DFT results

GGA-PBEsol gives ScIn3N4 (space group P-43m) a Poisson's ratio (Voigt–Reuss–Hill average) of 0.347, a polycrystalline longitudinal elastic wave velocity v_l of 5.766 km/s, a v_t (polycrystal) of 2.787 km/s and an elastic Debye temperature θ_D of 377.4 K.
GGA-PBEsol gives AsBa4S3 (space group Pm-3m) a Poisson's ratio (Voigt–Reuss–Hill average) of 0.291, a polycrystalline longitudinal elastic wave velocity v_l of 3.932 km/s, a v_t (polycrystal) of 2.134 km/s and an elastic Debye temperature θ_D of 221.9 K.
GGA-PBEsol gives F2HIn (space group P63/mmc) (remark: doubtful: two programs disagree under PBEsol) a Poisson's ratio (Voigt–Reuss–Hill average) of 0.450, a v_t (polycrystal) of 0.863 km/s and an elastic Debye temperature θ_D of 110.5 K.
r²SCAN gives Heusler TiFe2Sn (space group Fm-3m) a Poisson's ratio (Voigt–Reuss–Hill average) of 0.243, a polycrystalline longitudinal elastic wave velocity v_l of 6.603 km/s, a v_t (polycrystal) of 3.849 km/s and an elastic Debye temperature θ_D of 534.2 K.
GGA-PBEsol gives O6Sr2UZn (space group Fm-3m) a Poisson's ratio (Voigt–Reuss–Hill average) of 0.336, a polycrystalline longitudinal elastic wave velocity v_l of 5.271 km/s, a v_t (polycrystal) of 2.622 km/s and an elastic Debye temperature θ_D of 364.9 K.
GGA-PBEsol predicts that LaPd5 (space group F-43m) (keeping the LaCu5 lattice) has a Poisson's ratio (Voigt–Reuss–Hill average) of 0.372, a polycrystalline longitudinal elastic wave velocity v_l of 5.826 km/s, a v_t (polycrystal) of 2.627 km/s and an elastic Debye temperature θ_D of 359.3 K.
GGA-PBEsol predicts that TaIr2 (space group Fd-3m) (on the lattice of TaCo2) has a Poisson's ratio (Voigt–Reuss–Hill average) of 0.333, a polycrystalline longitudinal elastic wave velocity v_l of 7.210 km/s, a v_t (polycrystal) of 3.611 km/s and an elastic Debye temperature θ_D of 523.5 K.
r²SCAN predicts that Ir3GaC (space group Pm-3m) has a Poisson's ratio (Voigt–Reuss–Hill average) of 0.435, a polycrystalline longitudinal elastic wave velocity v_l of 4.479 km/s, a v_t (polycrystal) of 1.522 km/s and an elastic Debye temperature θ_D of 216.9 K.
GGA-PBEsol gives KB6 (space group Pm-3m) a Poisson's ratio (Voigt–Reuss–Hill average) of 0.202, a polycrystalline longitudinal elastic wave velocity v_l of 10.85 km/s, a v_t (polycrystal) of 6.627 km/s and an elastic Debye temperature θ_D of 991.6 K.
optPBE-vdW predicts that rock-salt OSr (space group Fm-3m) has a Poisson's ratio (Voigt–Reuss–Hill average) of 0.231, a polycrystalline longitudinal elastic wave velocity v_l of 5.797 km/s, a v_t (polycrystal) of 3.428 km/s and an elastic Debye temperature θ_D of 434.3 K. In experiments on it, the Poisson's ratio is 0.235 (isotropic average of measured elastic constants), the longitudinal speed of sound is 5.771 km/s (rock salt, single crystal, 298 K, Hill average from single-crystal constants, ultrasonic pulse), the transverse speed of sound is 3.43 km/s (rock salt, polycrystal) and the Debye temperature is 438.1 K (rock salt, 298 K, from elastic constants, Hill average of single-crystal elastic constants, ultrasonic pulse).
HSE12 gives Cu4ZnZr (space group F-43m) a Poisson's ratio (Voigt–Reuss–Hill average) of 0.296, a polycrystalline longitudinal elastic wave velocity v_l of 5.069 km/s, a v_t (polycrystal) of 2.728 km/s and an elastic Debye temperature θ_D of 377.1 K.
GGA-PBEsol predicts that simple cubic BaBiO3 (P = 2 GPa) has a Poisson's ratio (Voigt–Reuss–Hill average) of 0.285, a polycrystalline longitudinal elastic wave velocity v_l of 5.178 km/s, a v_t (polycrystal) of 2.841 km/s and an elastic Debye temperature θ_D of 371.6 K.
r²SCAN predicts that AgHgLa2 (space group Fm-3m) has a Poisson's ratio (Voigt–Reuss–Hill average) of 0.366, a polycrystalline longitudinal elastic wave velocity v_l of 3.013 km/s, a v_t (polycrystal) of 1.386 km/s and an elastic Debye temperature θ_D of 151.7 K.
HSE03 predicts that TiZnCd2 (space group P4/mmm) has a Poisson's ratio (Voigt–Reuss–Hill average) of 0.390.
GGA-PBEsol predicts that fluorite HfO2 has a Poisson's ratio (Voigt–Reuss–Hill average) of 0.307, a polycrystalline longitudinal elastic wave velocity v_l of 6.261 km/s, a v_t (polycrystal) of 3.304 km/s and an elastic Debye temperature θ_D of 501.6 K. Experimentally, HfO2 (P21/c) has a Debye temperature of 484 K (polycrystal, from elastic constants, from sonic-resonance elastic moduli). Experimentally, HfO2 (phase not stated) has a Poisson's ratio of 0.25 (bulk value).
SG4 predicts that C6CdN6Ni (space group Fm-3m) has a Poisson's ratio (Voigt–Reuss–Hill average) of 0.393.
WC gives cubic CaO3Si perovskite a Poisson's ratio (Voigt–Reuss–Hill average) of 0.216, a polycrystalline longitudinal elastic wave velocity v_l of 10.30 km/s, a v_t (polycrystal) of 6.194 km/s and an elastic Debye temperature θ_D of 975.1 K. In the lab, CaO3Si (wollastonite, P-1) shows a longitudinal speed of sound of 7.48 km/s, a transverse speed of sound of 4.26 km/s and a Debye temperature of 594 K (from elastic constants).
r²SCAN predicts that double perovskite MoO6Sr2Ti (space group Fm-3m) has a Poisson's ratio (Voigt–Reuss–Hill average) of 0.269, a polycrystalline longitudinal elastic wave velocity v_l of 7.701 km/s, a v_t (polycrystal) of 4.332 km/s and an elastic Debye temperature θ_D of 622.9 K.
r²SCAN gives TiSb (space group P213) a Poisson's ratio (Voigt–Reuss–Hill average) of 0.275, a polycrystalline longitudinal elastic wave velocity v_l of 5.141 km/s, a v_t (polycrystal) of 2.866 km/s and an elastic Debye temperature θ_D of 352.1 K.
rVV10 predicts that CS2 (space group P42/mnm) (remark: doubtful: two programs disagree under rVV10) has a Poisson's ratio (Voigt–Reuss–Hill average) of 0.386.
GGA-PBEsol gives SnZn3 (space group Pm-3m) a Poisson's ratio (Voigt–Reuss–Hill average) of 0.442.
HSE predicts that BeCu3Te4 (space group P-43m) has a Poisson's ratio (Voigt–Reuss–Hill average) of 0.404, a polycrystalline longitudinal elastic wave velocity v_l of 3.479 km/s, a v_t (polycrystal) of 1.399 km/s and an elastic Debye temperature θ_D of 162.7 K.
HISS predicts that Pd5Sr (space group F-43m) has a Poisson's ratio (Voigt–Reuss–Hill average) of 0.361, a polycrystalline longitudinal elastic wave velocity v_l of 4.005 km/s, a v_t (polycrystal) of 1.869 km/s and an elastic Debye temperature θ_D of 238.5 K.
r²SCAN gives Ag3CdIn4La4Mg4 (space group P-43m) a Poisson's ratio (Voigt–Reuss–Hill average) of 0.364, a polycrystalline longitudinal elastic wave velocity v_l of 3.496 km/s, a v_t (polycrystal) of 1.619 km/s and an elastic Debye temperature θ_D of 185.1 K.
r²SCAN predicts that Ga2Ir3Zr (space group P4/mmm) (P = 5 GPa) has a Poisson's ratio (Voigt–Reuss–Hill average) of 0.328, a polycrystalline longitudinal elastic wave velocity v_l of 5.083 km/s, a v_t (polycrystal) of 2.571 km/s and an elastic Debye temperature θ_D of 350.0 K.
GGA-PBEsol gives Ag3Pt (space group Pm-3m) a Poisson's ratio (Voigt–Reuss–Hill average) of 0.371, a polycrystalline longitudinal elastic wave velocity v_l of 3.975 km/s, a v_t (polycrystal) of 1.803 km/s and an elastic Debye temperature θ_D of 239.7 K.
HSE gives Ga2NSc6 (space group Fm-3m) a Poisson's ratio (Voigt–Reuss–Hill average) of 0.225, a polycrystalline longitudinal elastic wave velocity v_l of 6.262 km/s, a v_t (polycrystal) of 3.730 km/s and an elastic Debye temperature θ_D of 461.7 K.
HSE gives Ga2IrRu (space group Fm-3m) a Poisson's ratio (Voigt–Reuss–Hill average) of 0.291, a polycrystalline longitudinal elastic wave velocity v_l of 5.506 km/s, a v_t (polycrystal) of 2.990 km/s and an elastic Debye temperature θ_D of 416.8 K.
GGA-PBEsol gives MnNiPd2 (space group P4/mmm) (remark: not the ground state) a Poisson's ratio (Voigt–Reuss–Hill average) of 0.346, a polycrystalline longitudinal elastic wave velocity v_l of 5.014 km/s, a v_t (polycrystal) of 2.433 km/s and an elastic Debye temperature θ_D of 342.5 K.
r²SCAN predicts that Na9PTe3 (space group Pm-3m) has a Poisson's ratio (Voigt–Reuss–Hill average) of 0.234, a polycrystalline longitudinal elastic wave velocity v_l of 3.888 km/s, a v_t (polycrystal) of 2.292 km/s and an elastic Debye temperature θ_D of 247.0 K.
r²SCAN gives Nb6MnIn (space group Pm-3) a Poisson's ratio (Voigt–Reuss–Hill average) of 0.323, a polycrystalline longitudinal elastic wave velocity v_l of 5.692 km/s, a v_t (polycrystal) of 2.911 km/s and an elastic Debye temperature θ_D of 374.5 K.
r²SCAN predicts that MnNb6Tl (space group Pm-3) has a Poisson's ratio (Voigt–Reuss–Hill average) of 0.324, a polycrystalline longitudinal elastic wave velocity v_l of 5.402 km/s, a v_t (polycrystal) of 2.756 km/s and an elastic Debye temperature θ_D of 353.8 K.